WCu4Al3 [P4/mmm], (110) surface, 9.7 Å film | DFT-r2SCAN | work function 4.45 eV
(100) tetragonal InMgCa surface [P4/nmm], 4.4 Å thin film | rev-vdW-DF2 | work function 3.33 eV
(100) tetragonal HgPdCs₂Cl₆ surface [I4/mmm], 11.1 Å thin film | HSE03 | ionization potential 6.90 eV
(110) cubic CoCaNaH₆ surface [F-43m], 9.8 Å thin film | TASK | ionization potential 4.57 eV
LiO3 [Imm2], (100) surface, 5.4 Å film | MS1 | ionization potential 5.79 eV
cubic copper thiophosphate [P-43m], neutral P-on-Cu antisite defect (PCu), 32-atom supercell, elemental reference states | PET-OMat-S (machine-learned potential) | formation energy 1.77 eV
orthorhombic In₅Rh₆La [Cmmm], neutral Rh vacancy (VRh) (14-fold site), supercell of 36 atoms | HISS | density of states within about 0.4 eV of the Fermi level 0.278 states/eV per atom
TiCuAl2 [R-3m], (11-20) surface, 4.2 Å film | DFT-r2SCAN | work function 4.03 eV
(11-20) rhombohedral Sn₂Ge₃Se₂Te₃ surface [R3m], 8.3 Å thin film | HISS | electron affinity 3.97 eV
quaternary Heusler MnRhCoSn [F-43m], (110) surface, 6.4 Å film | DFT-HSE06 | computed band gap 0.00 eV
Sr2CoNbO6 [Fm-3m], neutral Sr vacancy, 40-atom cell | mBEEF | net spin moment of the cell 18 μB | largest spin moment on one atom 3.124 μB
tetragonal CuAuTiHf [P4mm] | r2SCAN+SOC | computed band gap 0.00 eV
FrAu3Se2 [P-3m1], Ag substituting for Au, 1 in 18 | r2SCAN+SOC | substitution energy -0.09 eV
ZrNb5C5 [P-1] | HSEsol | density of states within about 0.4 eV of the Fermi level 0.294 states/eV per atom
hexagonal Bi₂ZnSc₆ [P-62m] | r2SCAN+D3(BJ)-ATM+SOC | density of states within about 0.2 eV of the Fermi level 1.216 states/eV per atom
Mg3Ga2Si3N8 [P-4] | DFT (LDA) | computed widest gap near the Fermi level 2.953 eV | computed gap between filled and empty levels 2.953 eV
tetragonal TiSc₂N₃ [I4/mmm], P-for-N substitution (PN) (next to 5 Sc and 1 Ti), substituted fraction x = 1/15 | rev-vdW-DF2 | density of states within about 0.4 eV of the Fermi level 0.247 states/eV per atom
CaWO4 [I41/a], Mg substituting for W, 1 in 8 | DFT-HSE06 | computed widest gap near the Fermi level 3.124 eV | computed gap between filled and empty levels 3.124 eV | net spin moment of the cell 4 μB | largest spin moment on one atom 0.827 μB
(010) monoclinic Cu₂MgSiSe₃Te surface [Cm], 8.2 Å thin film | HISS (remark: doubtful: it includes the strain energy of another functional's geometry) | surface energy 0.50 J/m2
ilmenite-type magnesium metagermanate [R-3] | r2SCANh | computed widest gap near the Fermi level 5.774 eV | computed gap between filled and empty levels 5.774 eV [experiment: MgGeO3 (Pbca): optical gap 5.68 eV (polycrystal, 295 K, diffuse reflectance)]
B2 ruthenium aluminide [Pm-3m], Cd-for-Ru substitution (CdRu), substituted fraction x = 1/16 | optB86b-vdW (remark: doubtful: it includes the strain energy of another functional's geometry) | substitution energy 1.02 eV
trigonal VNb₂HfN₄ [P3m1], neutral N vacancy (Vac_N) (next to 3 Hf, 1 N and 3 V), 32-atom supercell, elemental reference states | WC (remark: doubtful: it includes the strain energy of another functional's geometry) | formation energy 3.33 eV
PbS2 [Pnnm], (001) surface, 10.9 Å film | DFT-HSE06 | mean distance to the nearest neighbour 2.329 Å | distance between the film's outermost nuclei 8.684 Å | shortest distance between two atoms 2.067 Å
trigonal Be₈SeO₇ [P3m1] | DFT-PBEsol | electron effective mass 0.60 m_e
SrCu2Sn [R-3m] | DFT-PBEsol (remark: without LO-TO splitting) | highest zone-center phonon 206 cm-1
orthorhombic Fe₆B₂Si [Immm], Co-for-Fe substitution (CoFe) (10-fold site), substituted fraction x = 1/24 | DFT-HSE06 | density of states within about 0.4 eV of the Fermi level 0.294 states/eV per atom | spin polarisation near the Fermi level -26.56 % | net spin moment of the cell 62.46 μB | largest spin moment on one atom 2.961 μB
hexagonal Na₃Sr₃Sb₂Bi [P-62m] | DFT-PBEsol | formation energy -0.82 eV/atom
(001) monoclinic V₂Nb₂C₃ surface [C2/m], 14.9 Å thin film | vdW-DF2 | work function 4.24 eV
monoclinic ordered AlP₀.₆₂₅As₀.₃₇₅ [Cm], Si-for-As substitution (SiAs) (site 2 of 2), 16.7% Si substitution | DFT-r2SCAN | lattice constant a 12.92 Å | lattice constant b 7.785 Å | lattice constant c 6.817 Å | mean distance from the doped site to its 4 nearest neighbours 2.434 Å | change in volume per atom 0.176 %
tetragonal ZnPt₂Sc [P4/mmm], neutral Sc vacancy (VSc), supercell of 32 atoms | DFT-r2SCAN | density of states within about 0.4 eV of the Fermi level 0.290 states/eV per atom
(110) monoclinic Ag₃RbTe₂ surface [C2/m], 8.7 Å thin film | PET-OMat-S (machine-learned potential) | surface energy 0.19 J/m2
cubic Ga₂V₃N [P4₁32], P-for-N substitution (P_N), substituted fraction x = 1/4 | DFT-r2SCAN | density of states within about 0.4 eV of the Fermi level 0.612 states/eV per atom